First-principles data

CHGNet 0.3.0 (machine-learned potential) gives corundum-type indium oxide (space group No. 167) (under biaxial strain of +1.5% in the (0001) plane) an atomic volume of 13.4 Å³ per atom. When unstrained In2O3 (R-3c) is measured, the volume is 12.61 Å³/atom (diffraction).
GGA-PBE predicts that Fe4Pd (space group I4/mmm) has a total magnetic moment per atom of 2.22 Bohr magnetons per atom.
GGA-PBEsol gives potassium tungstate (space group No. 12) (under 9 GPa pressure) (remark: doubtful) an electron effective mass m* of 4.64 mₑ.
GGA-PBE gives an isolated sheet of titanium tin sulfide TiSn2S6 a reciprocal of the direction-averaged inverse hole effective mass of 0.326 mₑ.
GGA-PBEsol gives Ti4PdPt3Sn4 intermetallic (space group No. 215) (under +6.75% shear between [110] and [001]) a reciprocal of the direction-averaged inverse hole effective mass of 0.766 mₑ, an E_strain of 18.75 meV per atom and a shearing stress of 4.556 GPa.
rev-vdW-DF2 gives Si3C2Ge (space group No. 156) a unit-cell parameter a of 3.031 Å, a cell length c of 21.10 Å, a D_calc of 3.580 g/cm3 and a mean NN distance of 1.981 Å.
r²SCANh predicts that SnPb3Se2Te2 (space group No. 6) has a calculated VBM–CBM gap of 1.00 eV.
PET-OMat-S (machine-learned potential) predicts that Sn2Ge5Si (space group P3m1) (+2.25% uniaxial strain along [0001]) has an atomic volume of 26.9 Å³ per atom.
GGA-PBE gives the rubidium copper oxide Rb3CuO2 (space group No. 167) (under +0.75% shear between [0001] and [11-20]) a mean NN distance of 2.365 Å, a shortest Cu nearest-neighbour distance of 1.820 Å and a longest center-to-vertex distance in the Cu coordination polyhedron of 1.820 Å.
MACE-MPA-0 (machine-learned potential) gives the lanthanum yttrium aluminum oxide LaYAl2O6 (space group No. 155) (remark: without LO-TO splitting) a top zone-centre optical mode of 730 1/cm.
GGA-PBEsol predicts that Mo3C2 (space group P63/mmc) has an atomic volume of 11.9 Å³ per atom.
HSE06@PBE predicts that the lead zirconium tin oxide Pb2ZrSnO6 (space group No. 25) has a calculated VBM–CBM gap of 3.42 eV.